DFT results

Q: What does r²SCAN+rVV10 give for monoclinic Na2PaSnSe4 in P2/m, No. 10?
A: The magnitude of the spin contribution to the protactinium magnetic moment in the presence of SOC is 0.79 μ_B and the net spin magnetisation including spin-orbit coupling is 0.94 μB per formula unit.

Q: What does r²SCAN+rVV10 give for monoclinic potassium dichloroiodate in P2_1/c, No. 14?
A: The volume per atom is 32.1 A^3/atom.
As measured, it has a volume of 33.47 Å³/atom (diffraction).

Q: What does r2SCAN meta-GGA give for cubic GaAlSn in F-43m, No. 216?
A: The reflectivity (450 nm) is 82 %, the reflectivity (550 nm) is 90 %, the reflectivity (633 nm) is 91 % and the reflectivity (650 nm) is 90 %.

Task: estimate the r2SCAN meta-GGA result for hexagonal Zr4In3 in P6/mmm, No. 191.
Answer: unscreened Drude ħω_p 3.80 eV, lowest of the three principal unscreened plasma energies 3.02 eV, lowest-energy plasmon 14.59 eV, −ε1/ε2 at 633 nm 0.03, αs (opaque sample) 43 % and visible transmittance T_vis at a film thickness of 10 nm 24 %

Q: What does r²SCAN+rVV10 give for orthorhombic RaCeCuS3 in Cmcm, No. 63?
A: The formation energy from the elements is -1.93 eV/atom.

Task: estimate the r2SCAN meta-GGA result for orthorhombic Ca2InGa2 in Cmmm, No. 65.
Answer: lightness in the CIE L*a*b* color space 83, color coordinate a* -2, yellowness (b*) 10 and C* (CIELAB color) 10

Task: estimate the r2SCAN meta-GGA result for the 121Sb Mössbauer spectrum of DyMo2SbO9 in C2/c.
Answer: Sb isomer shift relative to InSb -3.77 mm/s, antimony nuclear quadrupole coupling e²Qq 17.48 mm/s, electric field gradient Vzz at Sb -39.9 ×10²¹ V/m² and quadrupole asymmetry parameter for antimony 0.06

Q: What does r2SCAN meta-GGA give for cubic Nb6MoSn in Pm-3, No. 200?
A: The Nb 4d contribution to N(EF) in states per eV per Nb atom is 0.62, the Mo 4d contribution to N(EF) in states per eV per Mo atom is 0.64, the Sn 5s contribution to N(EF) in states per eV per Sn atom is 0.018 and the Sn 5p contribution to N(EF) in states per eV per Sn atom is 0.078.

Task: estimate the r²SCAN+rVV10 result for triclinic RbIn2PuBr6 in P1, No. 1.
Answer: distance to the convex hull 68 meV per atom, cohesive energy (E_coh) 3.30 eV/atom, theoretical density 4.60 g/cm3 and heat of formation with spin-orbit effects included -1.410 eV/atom

Task: estimate the r2SCAN meta-GGA result for monoclinic Ir3Zn8 in C2/m, No. 12.
Answer: reflectivity (450 nm) 42 %, reflectivity (550 nm) 48 %, reflectivity (633 nm) 52 % and reflectivity (650 nm) 52 %

Task: estimate the r2SCAN meta-GGA result for cubic MgRhPtIn in F-43m, No. 216.
Answer: wavelength at the reflectance minimum 500 nm and reflectivity at the dip 40 %

Task: estimate the r2SCAN meta-GGA result for orthorhombic Y5Pt2Au2 in Cmce, No. 64.
Answer: width of the photon-energy range with hyperbolic dispersion 0.00 eV and average interband ε₂ between 800 and 2500 nm 42